| Compound | Space group | System | expt. | Functional | Cell volume per atom [Å3/atom] |
|---|---|---|---|---|---|
| intermetallic NiCu10Al3 | P3m1, #156 | under 12 GPa | - | PET-OMat-S (machine-learned potential) | 11.5 |
| La2Ir3RhGe4 (lanthanum iridium rhodium germanide) | P-4m2, #115 | under 20 GPa | - | PET-OMat-S (machine-learned potential) | 17.1 |
| Ca2W2N5 | C2/m | - | - | PET-OMAD-S (machine-learned potential) | 14.4 |
| NaCu2VS4 (sodium copper vanadium sulfide) | P-42m, #111 | - | - | DFT-PBEsol | 24.0 |
| KTlI2 (potassium thallium iodide) | R-3m, #166 | under 8 GPa | - | DFT (r2SCAN) | 33.1 |
| ScAuGa | C2/m | - | - | DFT (r2SCAN) | 18.4 |
| TaCo2Al | Fm-3m | -2% biaxial strain in the (110) plane | - | EAM (force field) | 13.5 |
| BrCl5Cs2Pb | I4mm, #107 | - | - | PET-MAD-S 1.6 (machine-learned potential) | 33.5 |
| SrCo2GeP | Fmm2 | I4mm order | - | MACE-MPA-0 (machine-learned potential) | 17.5 |
| AlBCu2S4 | C2, #5 | - | - | vdW-DF-cx | 16.1 |
| C6H11NO2 | P-1, #2 | +1.5% uniaxial deformation along [010] | unstrained C6H11NO2 (P-1): volume = 8.07 Å³/atom (293 K, diffraction) | r²SCAN+D3(BJ) | 7.6 |
| Ti5Ga2N3 | R-3m | at 4 GPa | - | DFT (r2SCAN) | 12.0 |
| SnTiS2Se2 | P-1 | - | - | r²SCAN+D3(BJ) | 23.1 |
| CNVZr | R3m, #160 | -0.5% uniaxial deformation along [0001] | - | TPSS | 10.6 |
| ZnAuSb (zinc gold antimonide) | P63mc, #186 | -3% (0001) biaxial strain | - | DFT-PBEsol | 20.8 |
| Cs3I2ORb | Immm, #71 | - | - | DFT (LDA) | 40.3 |
| Y4Ir3Au | P4/mmm | +3% uniaxial strain along [100] | - | DFT (r2SCAN) | 20.8 |
| BaLaMgO6Ta | F-43m, #216 | - | - | MACE-MPA-0 (machine-learned potential) | 13.4 |
| beta1-potassium hexafluorouranate(IV) | - | - | volume = 15.49 Å³/atom (diffraction) | hybrid DFT (HSE06) | 15.6 |
| Pb2SnNb3O9 | Cmmm | - | - | PET-OMAD-S (machine-learned potential) | 13.2 |
| InPSZn | R3m, #160 | - | - | N12 | 22.4 |
| intermetallic PtIr3Al4 | Im-3m, #229 | - | - | DFT (LDA) | 13.4 |
| Ag2SeSrTe | P3m1, #156 | +1.5% (10-10) biaxial strain | - | rev-vdW-DF2 | 27.8 |
| Ti4AlSiC2 | P-6m2 | - | - | DFT-PBEsol | 13.1 |
| tetrataenite (FeNi) | - | under 2 GPa | FeNi (P4/mmm) at ambient pressure: volume = 11.49 Å³/atom (diffraction) | DFT-PBEsol | 10.6 |
| CaVIrGe2 (calcium vanadium iridium germanide) | I-4m2, #119 | - | - | SevenNet-l3i5 (machine-learned potential) | 18.5 |
| S2SeSn6Te3 | Pmmm, #47 | - | - | PET-OMAD-S (machine-learned potential) | 28.1 |
| Pb2NbIrO6 | Fm-3m | - | - | CHGNet 0.3.0 (machine-learned potential) | 13.3 |
| YTaN2O | Fmmm | - | - | MACE-MPA-0 (machine-learned potential) | 12.6 |
| Cd3S2Te2Zn | R3m, #160 | -1% (0001) biaxial strain | - | Stillinger-Weber (force field) | 27.4 |
| Co2WSi3 (cobalt tungsten silicide) | P-4m2, #115 | -0.8% (001) biaxial strain | - | hybrid DFT (HSE06) | 13.1 |
| Ti5Co2 | C2/c | at 15 GPa | - | hybrid DFT (HSE06) | 13.9 |